| crystal | space group | system | experiment | functional | result |
|---|---|---|---|---|---|
| GaZn₂AgS₄ | I-42m | - | - | DFT-HSE06 | atomic volume 20.8 A^3/atom |
| Co₈Hf₃Sc | R3m | - | - | DFT-r2SCAN | largest atomic magnetic moment 1.38 μB; spontaneous magnetization 0.58 T; magnitude of the spin polarization at the Fermi level 20 %; FM stabilisation energy against the most favourable competing order 60 meV per magnetic atom |
| VFe4Co | P3m1 | - | - | DFT-r2SCAN | atomic volume 11.9 A^3/atom |
| Al₄ZnBa₃ | P6₃mc | - | - | r2SCAN, harmonic | lowest zone-centre optical mode frequency calculated with r2SCAN (negative if imaginary) 41 cm^-1; r2SCAN maximum zone-center phonon frequency without the nonanalytic correction 353 cm^-1; DFT (r2SCAN) frequency of the lowest-lying period-doubling lattice mode (imaginary taken as negative) 25 cm^-1; largest imaginary phonon frequency (r2SCAN, given as negative, 0 if none) 0 cm^-1; maximum phonon wavenumber at the r2SCAN level 353 cm^-1; phonon DOS centroid (r2SCAN) 144 cm^-1 |
| CdSiP2 | I-42d | temperature: 300, grain: 1 | thermal conductivity = 13.6 W/(m K) (295 K) | Boltzmann equation in r2SCAN | directionally averaged lattice thermal conductivity κL at 300 K from the r2SCAN phonon BTE 12.99 W/m-K; smallest eigenvalue of the κL tensor at 300 K (r2SCAN-BTE) 12.22 W/m-K; anisotropy factor κ_lat(max)/κ_lat(min) at T = 300 K from the BTE with the r2SCAN meta-GGA 1.09; average frequency-normalised phonon linewidth at 300 K (Boltzmann transport, r2SCAN) 0.82 %; wave-like tunneling fraction of the lattice thermal conductivity at 300 K from the Boltzmann transport equation with r2SCAN 0.73 %; average lattice thermal conductivity at 300 K for a grain size of 1 nm (BTE, r2SCAN) 0.460 W/m-K |
| chalcopyrite MgSnAs2 | I-42d | temperature: 900, bands: hse06, carriers: electrons, doping: 19 | - | phonons at Γ and the response to a field (r2SCAN) | DC dielectric constant specified in the AMSET settings 12.1; effective polar optical phonon energy 31 meV |
| CuSr₂Si₃ | Fmmm | - | - | DFT-r2SCAN | calculated energy band gap 0.00 eV |
| rock-salt CoO | Fm-3m | - | - | r2SCAN with the gap of HSE06, with independent particles | k_film(193 nm) 0.71; 193 nm refractive index (RI) of the film 3.31 |